crystal & symmetry & theory & remark & result & lab value \\
\hline
CaZnOS (calcium zinc oxysulfide) & P6_3mc, #186 & optB88-vdW & - & lattice constant a 3.757 Å; lattice constant c 11.399 Å & a = 3.757 Å (hexagonal) \\
Ba2V4Te3O18 & C2/c, #15 & AM05 & - & lattice constant a 20.125 Å; lattice constant b 5.685 Å; lattice constant c 14.793 Å; cell angle β 99.38 degrees & - \\
CaC2 & I4/mmm & HSE06+D3 & - & lattice constant a 3.818 Å; lattice constant c 6.340 Å & a = 3.87, c = 6.37 Å (C11 tetragonal) \\
Ba4Ag3Ge20 & Pm-3n & vdW-DF-cx & - & lattice constant a 10.827 Å & a = 10.84 Å (diffraction) \\
inverse spinel cobalt gallate & Imma, #74 & revPBE+D3 & D3 may have made this false & lattice constant a 5.765 Å; lattice constant b 5.985 Å; lattice constant c 8.460 Å & - \\
CeS (cerium monosulfide) & Fm-3m, #225 & r²SCAN+rVV10 & - & lattice constant a 5.780 Å & a = 5.79 Å (cubic) \\
orthorhombic cesium lead bromide & - & HSEsol & - & lattice constant a 8.385 Å; lattice constant b 11.639 Å; lattice constant c 8.011 Å & a = 8.261 Å (powder XRD, on the paper's own axes) \\
C54 titanium disilicide & - & LAK & - & lattice constant a 4.795 Å; lattice constant b 8.244 Å; lattice constant c 8.551 Å & a = 4.8, b = 8.268, c = 8.552 Å (diffraction, on the paper's own axes) \\
YAg & Pm-3m & r²SCAN+D3 & - & lattice constant a 3.601 Å & a = 3.61 Å (diffraction) \\
hexagonal Pd2Ge & - & SCAN & - & lattice constant a 6.611 Å; lattice constant c 3.522 Å & a = 6.67 Å (C22) \\
BaV2O6·H2O & P2_12_12_1, #19 & r²SCANh & - & lattice constant a 7.375 Å; lattice constant b 8.975 Å; lattice constant c 9.796 Å & - \\
hcp magnesium & - & r2SCAN meta-GGA & - & lattice constant a 3.180 Å; lattice constant c 5.156 Å & a = 3.209, c = 5.21 Å (298 K) \\
Mo2N (dimolybdenum nitride) & I4_1/amd, #141 & HSEsol & - & lattice constant a 4.180 Å; lattice constant c 7.927 Å & a = 4.21, c = 8.06 Å (tetragonal) \\
InVO4 & Cmcm & PBE0 & - & lattice constant a 5.718 Å; lattice constant b 8.575 Å; lattice constant c 6.657 Å & a = 5.733, b = 8.501, c = 6.559 Å (powder XRD, on the paper's own axes) \\
L12 ErPt3 & - & HSE06+D3 & - & lattice constant a 3.996 Å & a = 4.05 Å (ordered Cu3Au type) \\
KEuGeS4 & P21 & HSE06 hybrid DFT & - & lattice constant a 6.627 Å; lattice constant b 6.751 Å; lattice constant c 8.717 Å; cell angle β 106.88 degrees & - \\
perovskite erbium orthoferrite & - & PBE0 & - & lattice constant a 5.559 Å; lattice constant b 7.576 Å; lattice constant c 5.228 Å & a = 5.582, b = 7.591, c = 5.263 Å (diffraction, on the paper's own axes) \\
tetragonal Na3PS4 & P-421c & BEEF-vdW & - & lattice constant a 6.991 Å; lattice constant c 7.163 Å & a = 6.952, c = 7.076 Å (tetragonal) \\
Ba2BiInSe5 & Cmc2_1, #36 & DFT (PBE) & - & lattice constant a 4.363 Å; lattice constant b 19.420 Å; lattice constant c 13.382 Å & a = 4.328, b = 19.117, c = 13.181 Å (293 K, diffraction, on the paper's own axes) \\
CdMoTeO6 (cadmium telluromolybdate) & P-42_1m, #113 & revPBE & it relaxed far from the starting structure & lattice constant a 5.384 Å; lattice constant c 10.956 Å & a = 5.284 Å (tetragonal) \\
tetragonal Heusler Rh2FeSn & - & r²SCAN+rVV10 & - & lattice constant a 4.118 Å; lattice constant c 6.974 Å & a = 4.15, c = 6.912 Å (tetragonally distorted Heusler, 293 K) \\
RbBa2P5O15 & Pc, #7 & DFT (PBEsol) & - & lattice constant a 8.692 Å; lattice constant b 7.325 Å; lattice constant c 13.897 Å & - \\
spinel CdCr2S4 & Fd-3m & revPBE+D3 & D3 may have made this false & lattice constant a 10.144 Å & a = 10.21 Å (spinel) \\
α-FeP4 & P21/c & r²SCANh & - & lattice constant a 4.611 Å; lattice constant b 13.602 Å; lattice constant c 6.983 Å; cell angle β 101.56 degrees & - \\
matlockite-type BaClF & P4/nmm & r2SCAN meta-GGA & - & lattice constant a 4.405 Å; lattice constant c 7.242 Å & a = 4.394 Å \\
kosmochlor (NaCrSi2O6) & - & DFT (PBEsol) & - & lattice constant a 9.607 Å; lattice constant b 8.685 Å; lattice constant c 5.269 Å; cell angle β 107.56 degrees & a = 9.567, b = 8.695, c = 5.263 Å (10 K, neutron powder diffraction, on the paper's own axes) \\
Ti4Ni2O & Fd-3m & BEEF-vdW & - & lattice constant a 11.360 Å & a = 11.3 Å (E9_3) \\
thenardite-type silver sulphate & - & LAK & - & lattice constant a 5.821 Å; lattice constant b 10.613 Å; lattice constant c 12.780 Å & a = 5.82 Å (oF56, on the paper's own axes) \\
rhombohedral cesium germanium tribromide & - & MS2 & - & lattice constant a 7.890 Å; lattice constant c 9.897 Å & a = 7.899, c = 9.998 Å (powder X-ray diffraction) \\
full-Heusler Ni2HfSn & Fm-3m, #225 & optB88-vdW & - & lattice constant a 6.271 Å & a = 6.24 Å (diffraction) \\
Na2ZnGe2S6 & Cc & DFT (PBE) & it relaxed far from the starting structure & lattice constant a 7.460 Å; lattice constant b 12.581 Å; lattice constant c 11.813 Å; cell angle β 103.12 degrees & - \\
delafossite copper gallium oxide & - & r²SCAN+rVV10 & - & lattice constant a 2.954 Å; lattice constant c 17.128 Å & a = 2.98, c = 17.1 Å (delafossite) \\